With HSE06, we obtain for Pd3Fe5Pt2 [P2/m, #10] a calculated VBM–CBM gap of 0.00 eV.
With HSE06, we obtain for PbSnO3 [R-3] (on the lattice of CaSnO3) a calculated VBM–CBM gap of 2.94 eV. When unstrained PbSnO3 (Fd-3m) is measured, the band gap is 2.8 eV (powder, UV-vis diffuse reflectance).
With r²SCAN+D3(BJ), we obtain for Al6Te2Se3S [P3m1, #156] (+1% (0001) biaxial strain) a calculated VBM–CBM gap of 1.28 eV.
With HSE12s, we obtain for Pt6CrY [P4/mmm, #123] a calculated VBM–CBM gap of 0.00 eV.
Calculations on BiSbSeTe2 [C2] with HSE06 yield a calculated VBM–CBM gap of 0.33 eV.
Calculations on AlGaSe2 [Cm] (on the lattice of AlGaTe2) with HSE06+D3 yield a calculated VBM–CBM gap of 1.04 eV.
Calculations on Ga4Bi2SeS [I-4m2] with r2SCAN yield a calculated VBM–CBM gap of 0.00 eV.
With GW (G0W0 from PBE), we obtain for AlB2-type NbB2 [P6/mmm] a calculated VBM–CBM gap of 0.00 eV. As measured, it has a band gap of 0 eV (AlB2 type, a metal, no gap).
Calculations on AlNiPt2Co2 [C2/m, #12] ([001] axis strained by +3%, remaining dimensions unchanged) with PBEsol yield a calculated VBM–CBM gap of 0.00 eV.
Calculations on Zr3Sr2O8 [C2/m, #12] (pressurized to 12 GPa) with HSE06 yield a calculated VBM–CBM gap of 5.60 eV.
Calculations on InCo2Mn [Fm-3m, #225] with HSE12 yield a calculated VBM–CBM gap of 0.00 eV.
With HSE12s+SOC, we obtain for C6H8Cl2N2Ni [P2/c, #13] a calculated VBM–CBM gap of 4.32 eV.